DFT results

r2SCAN run on Ge6Si5C3 (space group Cm, monoclinic), +1% uniaxial strain along [001] finished: calculated energy gap = 0.0 eV
HSE06 run on RuIn3 (space group P4_2/mnm, tetragonal), +1.5% biaxial strain in the (110) plane, other dimensions held finished: calculated direct gap Eg,dir = 1.038 eV, total energy per atom referenced to zero strain = 5.783 meV atom⁻¹, average of the two in-plane principal stresses (tension taken as positive) = 3.192 GPa
PBEsol run on MnFeCo2Pb2 (space group Pmc2_1, orthorhombic) finished: DOS within ~0.4 eV of EF = 0.925 states/eV per atom, spin polarization around the Fermi energy = -43.90 %, largest local magnetic moment (spin contribution) = 3.271 μB
TM run on Ba3Sr2CaPd3Ag3 (space group C2, monoclinic), +1% biaxial strain in the (100) plane finished: DOS within ~0.4 eV of EF = 0.532 states/eV per atom
PBEsol run on BaFe4O7 (space group P6_3/m, hexagonal), +2.25% uniaxial strain along [1-100] (remark: not the ground state) finished: net magnetic moment μ = 1.0 Bohr magnetons per atom
PBEsol run on PdRu6Sn4 (space group P3m1, trigonal) finished: calculated energy gap = 0.0 eV
HSE06 run on Ta4Nb2C3 (space group P3m1, trigonal) finished: formation energy per atom = -0.8 eV/atom
WC run on marcasite FeTe2 (space group Pnnm, orthorhombic) finished: lowest zone-center optical phonon frequency (negative if imaginary) = 120.8 1/cm
MACE-MPA-0 (machine-learned potential) run on Ca4TiRuO8 (space group Cmmm, orthorhombic) (remark: without LO-TO splitting) finished: maximum zone-center phonon frequency (no LO-TO splitting) = 832 1/cm
PBEsol run on GaAl3P4 (space group P-43m) finished: V/N = 20 A^3/atom
PBEsol run on Hf3NbC2Si2 (space group P-6m2, hexagonal) finished: DOS within ~0.4 eV of EF = 0.383 states/eV per atom
OFR2 run on Rb2KNb3O9 (space group P3m1), at 12 GPa finished: median energy of optical excitations = 5.540 eV
PET-OMat-S+D3(BJ) (machine-learned potential) run on Cl (space group Cmce, orthorhombic) (remark: without LO-TO splitting) finished: maximum zone-center phonon frequency (no LO-TO splitting) = 475 1/cm [lab value: highest zone-centre phonon = 540 cm⁻¹ (15 K, Raman spectroscopy)]
HSE06+D3(BJ) run on ZrTaNbMoS8 (space group Pmm2, orthorhombic) finished: net magnetic moment μ = 0.1 Bohr magnetons per atom
PBEsol run on Hf3Cr2In3 (space group Immm, orthorhombic), spins alternating (001) planes finished: DOS within ~0.4 eV of EF = 0.890 states/eV per atom, largest local magnetic moment (spin contribution) = 1.922 μB, total energy with respect to the ferromagnetically initialized calculation = 1.61 meV per Cr atom
LDA run on Zr4AuAsO2 (space group P-6m2, hexagonal) finished: calculated energy gap = 0.0 eV
r2SCAN run on Zr3W2 (space group I4/mmm, tetragonal), +1.6% uniaxial strain along [001], other dimensions held finished: calculated energy gap = 0.0 eV
LDA run on Nb5Ir (space group Cmmm, orthorhombic), at 12 GPa finished: DOS within ~0.2 eV of EF = 0.579 states/eV per atom
WC run on LaY4 (space group R-3m, rhombohedral) finished: DOS within ~0.2 eV of EF = 1.583 states/eV per atom
revTPSS run on CaCu6As2 (space group P4/mmm) (remark: doubtful: it includes the strain energy of another functional's geometry) finished: formation energy per atom = -0.2 eV/atom
HSE06 run on LiAgCrO4 (space group I-4, tetragonal), +1.2% uniaxial strain along [001] finished: cell parameter a = 5.059 Å, unit-cell edge length c = 8.215 Å, crystal density = 3.645 g cm⁻³, average nearest-neighbor distance = 1.786 Å, min. O–1NN distance = 1.636 Å, longest O bond length in the first coordination shell = 1.636 Å
PBEsol run on Ba3Ga3Si2SbO14 (space group P321, trigonal) finished: V/N = 14 A^3/atom
r2SCAN run on Au3PdSn3 (space group R-3, rhombohedral) finished: calculated energy gap = 0.0 eV
HSE06 run on BaCa6 (space group R-3, rhombohedral) finished: formation energy per atom = 0.0 eV/atom